DFT results

r2SCAN meta-GGA run on GePd3Pt3Si2 (space group P3, #143) finished: density of states within about 0.4 eV of the Fermi level = 0.205 states/eV per atom
DFT (PBEsol) run on As4Ca2CoNi3 (space group P-4m2, #115) finished: lattice constant a = 4.051 Å, lattice constant c = 9.617 Å
r2SCAN+D3(BJ) run on Se2V (space group P-6m2, #187), 2D slab, thickness of 3 layers finished: magnetic moment = 0.33 μB/atom
r2SCAN meta-GGA run on CrF6MgRb (space group P312, #149), Mn replacing Cr, 1 of 6 replaced finished: lattice constant a = 5.224 Å, lattice constant c = 6.107 Å, mean distance from the doped site to its 6 nearest neighbours = 1.940 Å, change in volume per atom = 0.204 %
LDA (VWN) run on Rh3In4 (space group R-3m), (0001) surface, 14.5 Å film finished: density of states within about 0.2 eV of the Fermi level = 0.501 states/eV per atom
r2SCAN meta-GGA run on delta-Al3Ni2 (11-20) surface, 6.0-Å-thick slab finished: surface energy = 1.87 J/m2
HSE06 hybrid DFT run on Au3Ag2In (space group P2/m), (001) surface, 19.2 Å film finished: work function = 4.33 eV
r2SCAN meta-GGA run on CoPd6Zn (space group P4/mmm, #123), neutral Zn vacancy, 32-atom simulation cell, with respect to the elemental phases finished: formation energy = 2.47 eV
MACE-MPA-0 (machine-learned potential) run on Ta2Pd (space group Fmmm), (001) surface, 12.8 Å film finished: surface energy = 2.98 J/m2
r2SCAN meta-GGA run on Rh2TaV5 (space group P-4m2, #115) finished: density of states within about 0.4 eV of the Fermi level = 0.894 states/eV per atom
DFT (PBEsol) run on Bi4Ca2Ga (space group I4/mmm, #139), neutral Ga vacancy, 28-atom simulation cell, with respect to the elemental phases finished: formation energy = 0.23 eV
DFT (PBEsol) run on AlNi5 (space group Cmmm, #65), Ga replacing Al, 1 of 6 replaced finished: density of states within about 0.4 eV of the Fermi level = 1.230 states/eV per atom, spin polarisation near the Fermi level = -24.79 %, net spin moment of the cell = 7.293 μB, largest spin moment on one atom = 0.273 μB
HSE06 hybrid DFT run on BiInO2 (space group R-3m, #166) finished: computed band gap = 0.00 eV
rMS-RPBEl run on MgTe (space group R-3m, #166), 2D slab, thickness of 4 layers finished: computed smallest direct gap = 3.030 eV [experimental value: bulk MgTe (F-43m): band gap 3.6 eV]
MACE-MPA-0 (machine-learned potential) run on Ba3Bi2Li2NaSb (space group Amm2, #38) finished: transverse speed of sound in a polycrystal = 1.689 km/s, elastic Debye temperature = 170.9 K
r2SCAN+SOC run on Ga2Hf5Ru4Sc (space group I4/mmm, #139) finished: volume = 17.2 Å³/atom